{"formula": "hexagonal GaInO3", "sg": "P6_3/mmc", "xc": "PBE+D3(BJ)", "mean atomic volume [Å³/atom]": 12.0, "experimental value": "volume = 11.42 Å³/atom (diffraction)"}
{"formula": "211 MAX phase AlNb2C", "xc": "DFT-r2SCAN", "mean atomic volume [Å³/atom]": 14.5}
{"formula": "NaAlGa", "sg": "P4/nmm", "xc": "DFT-r2SCAN", "mean atomic volume [Å³/atom]": 21.4}
{"formula": "Ru3Al2Ti", "sg": "P4/mmm", "xc": "DFT-r2SCAN", "mean atomic volume [Å³/atom]": 13.7}
{"formula": "CoV3", "sg": "Pm-3n", "xc": "DFT-PBEsol", "mean atomic volume [Å³/atom]": 12.1}
{"formula": "InP", "case": "+3% uniaxial strain along [001]", "xc": "CHGNet 0.3.0 (machine-learned potential)", "mean atomic volume [Å³/atom]": 26.5, "experimental value": "unstrained InP (F-43m): volume = 25.03 Å³/atom (diffraction)"}
{"formula": "ZnAl2O4 spinel", "sg": "Fd-3m", "case": "+0.8% uniaxial strain along [001]", "xc": "PET-OMat-S (machine-learned potential)", "mean atomic volume [Å³/atom]": 9.8, "experimental value": "unstrained ZnAl2O4 (Fd-3m): volume = 9.44 Å³/atom (diffraction)"}
{"formula": "Al2PAs", "sg": "P-4m2", "case": "+2% biaxial strain in the (001) plane", "xc": "DFT-r2SCAN", "mean atomic volume [Å³/atom]": 22.1}
{"formula": "AuScGe", "sg": "P6_3mc", "case": "at 2.5 GPa", "xc": "DFT-PBE", "mean atomic volume [Å³/atom]": 18.5, "experimental value": "AuScGe (P63mc) at ambient pressure: volume = 18.34 Å³/atom (diffraction)"}
{"formula": "Ag3KCl4", "sg": "Pm-3m", "xc": "PBE+D4", "mean atomic volume [Å³/atom]": 23.3}
{"formula": "Lu2InN3", "sg": "P-3m1", "xc": "DFT-PBE", "mean atomic volume [Å³/atom]": 13.4}
{"formula": "LiF", "sg": "Fm-3m", "xc": "DFT (LDA)", "mean atomic volume [Å³/atom]": 7.5, "experimental value": "volume = 8.17 Å³/atom (diffraction)"}
{"formula": "B3 ZnO", "case": "at 10 GPa", "xc": "PET-OMat-S+D3(BJ) (machine-learned potential)", "mean atomic volume [Å³/atom]": 11.4, "experimental value": "ZnO (P63mc) at ambient pressure: volume = 11.90 Å³/atom (293 K, diffraction)"}
{"formula": "fluorite CaF2", "case": "at 4 GPa", "xc": "DFT-r2SCAN", "mean atomic volume [Å³/atom]": 12.9, "experimental value": "CaF2 (Fm-3m) at ambient pressure: volume = 13.50 Å³/atom (100 K, diffraction)"}
{"formula": "alpha-LiIO3", "xc": "DFT-r2SCAN", "remark": "doubtful: the cell isn't fully relaxed", "mean atomic volume [Å³/atom]": 13.2, "experimental value": "volume = 13.44 Å³/atom (diffraction)"}
{"formula": "fluorite-type Ga2Au", "case": "-1.2% uniaxial strain along [001]", "xc": "CHGNet 0.3.0 (machine-learned potential)", "mean atomic volume [Å³/atom]": 19.9, "experimental value": "unstrained Ga2Au (Fm-3m): volume = 18.57 Å³/atom (diffraction)"}
{"formula": "A15 OsNb3", "xc": "revPBE", "mean atomic volume [Å³/atom]": 17.3, "experimental value": "volume = 16.79 Å³/atom (diffraction)"}
{"formula": "AlGaP2", "sg": "R3m", "xc": "PET-OMat-S+D3(BJ) (machine-learned potential)", "mean atomic volume [Å³/atom]": 20.2}
{"formula": "IrCu3", "sg": "Pm-3m", "xc": "PW91", "mean atomic volume [Å³/atom]": 12.6}
{"formula": "GeSiC2", "sg": "P-4m2", "case": "-0.5% uniaxial strain along [001]", "xc": "GFN1-xTB (tight binding)", "mean atomic volume [Å³/atom]": 11.7}
{"formula": "hcp Hf", "sg": "P6_3/mmc", "xc": "DFT-r2SCAN", "mean atomic volume [Å³/atom]": 22.3, "experimental value": "volume = 22.38 Å³/atom (diffraction)"}
{"formula": "Pb3CaSe4", "sg": "Pm-3m", "xc": "vdW-DF-C09", "mean atomic volume [Å³/atom]": 28.3}
{"formula": "ScInN2", "sg": "P4/nmm", "xc": "DFT-r2SCAN", "mean atomic volume [Å³/atom]": 12.1}
{"formula": "body-centered cubic Ta", "xc": "DFT-PBE", "mean atomic volume [Å³/atom]": 18.2, "experimental value": "volume = 18.06 Å³/atom (diffraction)"}